| compound | space group | case | expt. | method | remark | result |
|---|---|---|---|---|---|---|
| cubic Ca₃PCl₃ | - | - | - | r²SCAN+rVV10 | - | magnetic moment 0.00 μB/atom |
| NiNaF₃ | Cmcm | - | NiNaF3 (phase not stated): saturation moment per atom = 0.0118 μB (in a saturating field, 77 K, weak ferromagnetic moment of canted antiferromagnet) | DFT-r2SCAN | - | magnetic moment 0.00 μB/atom |
| BaNi4Ge | Cmmm | - | - | DFT-r2SCAN | - | formation energy per atom -0.09 eV atom⁻¹ |
| Li2SrSnS4 | I-42m | - | volume = 21.94 Å³/atom (296 K, diffraction) | r²SCAN+rVV10 | - | volume 22.0 A^3/atom |
| MgCaSi | Pnma | - | - | DFT-r2SCAN | - | ρ 2.24 g/cm^3; crystal binding energy relative to isolated atoms 3.32 eV atom⁻¹ |
| NbNaO₂ | P6₃/mmc | interstitial H atom (Hᵢ) | - | r²SCAN, against HSE06's band edges | - | defect donor level below the conduction band edge 0.97 eV; Hi acceptor level above the VBM 1.62 eV; deepest defect level measured from the nearest band edge 0.97 eV |
| Si–CH₂–Si dimer with HS on the left Si atom and F on the right | - | - | - | Quantum ESPRESSO (PBE, equivalent core) | - | 2p core-level shift (CLS) of the right-hand silicon atom 1.27 eV |
| Na2BaSrAs2 | P4/nmm | - | - | r²SCAN+rVV10 | - | formation energy per atom -1.05 eV atom⁻¹ |
| Os₄B₅ | P6₃/mmc | interstitial H atom (Hᵢ) | - | DFT-r2SCAN | - | binding energy of a single interstitial H atom -1.49 eV; lattice volume expansion due to a single hydrogen interstitial 3.3 Å^3; ΔM_tot of the cell on adding one H atom 0.00 μ_B |
| SnF₃ | R3̄ | - | - | PET-OMat, on slabs that it relaxed and DFT didn't | - | ⟨γ⟩_Wulff (MLIP-only slab relaxation) 0.15 J/m2; area fraction of the dominant facet family in the Wulff shape (slabs relaxed by MLIP only) 100 %; Wulff shape flatness (slabs relaxed with an MLIP only) 1; elongation of the equilibrium crystal shape from slabs relaxed only with a machine-learning interatomic potential 1.16; Wulff shape sphericity from slabs relaxed only with a machine-learned potential 0.80 |
| LaPt3P | P4/nmm | (201) surface | - | RPBE | - | RPBE ΔE_ads(*C) 2.79 eV; energy of adsorption of CH₃ (GGA-RPBE) 0.45 eV; DFT-RPBE adsorption energy of atomic carbon minus that of CH₃ 2.33 eV |
| Ni₂ScGe₂Si (001) surface | I4/mmm | - | - | RPBE | - | RPBE ΔE_ads(*H) -0.08 eV |
| Ti₃Ge | P6̄2m | - | - | DFT-r2SCAN | - | calculated bandgap 0.00 eV |
| TaTiC₂ (101̄4) surface | R3̄m | - | - | RPBE | - | RPBE ΔE_ads(*Cl) -0.77 eV; energy of adsorption of OH (GGA-RPBE) -0.26 eV; DFT-RPBE adsorption energy of atomic chlorine minus that of OH -0.51 eV |
| Ni₅Pu | P6/mmm | - | - | DFT-r2SCAN | - | formation energy per atom -0.22 eV atom⁻¹ |
| anti-CdCl2-type Cs₂O | R3̄m | gap: HSE06, wavelength: 589, thickness: 500 | - | PBE with spin-orbit coupling, by independent particles and with the shift to HSE06's gap, at 589 nm | - | refractive index at 589 nm including spin-orbit coupling (for photon energies below the direct gap) 2.20; birefringence at 589 nm (if below the direct band gap, with SOC) 0.009 |
| NaVF6 | R-3 | - | - | G0W0 from r²SCAN | - | minimum direct gap from r²SCAN-based G₀W₀ 7.09 eV; minimum direct gap minus fundamental gap from G0W0 on top of r2SCAN 0.01 eV |
| Mg₂LiNaCl₆ | C2/m | - | - | DFT-HSE06 | - | calculated lowest direct bandgap 7.09 eV |
| Cu₂BaSeS | I4mm | - | - | r²SCAN+rVV10 | - | ρ 6.25 g/cm^3; decomposition energy (negative if stable) 29 meV atom⁻¹; crystal binding energy relative to isolated atoms 4.34 eV atom⁻¹ |
| AuPt₃Ba₄ (101̄0) surface | P3̄m1 | - | - | DFT-r2SCAN | - | WF 2.01 eV |
| RbZr4N5 | R-3m | (0001) surface | - | r²SCAN+rVV10 | - | WF 2.51 eV |
| Al₂Tb | Fd3̄m | - | saturation moment per atom = 2.87 μB | DFT-r2SCAN | 4f moments left out | magnetic moment 0.00 μB/atom |
| Nb₂RbCsN₄ | Pbca | - | - | DFT-r2SCAN | - | formation energy per atom -1.00 eV atom⁻¹ |
| FeBaO₃ | R3m | - | FeBaO3 (perovskite type): density = 6.303 g/cm³ (X-ray cell volume) | r²SCAN+U | - | ρ 6.08 g/cm^3 |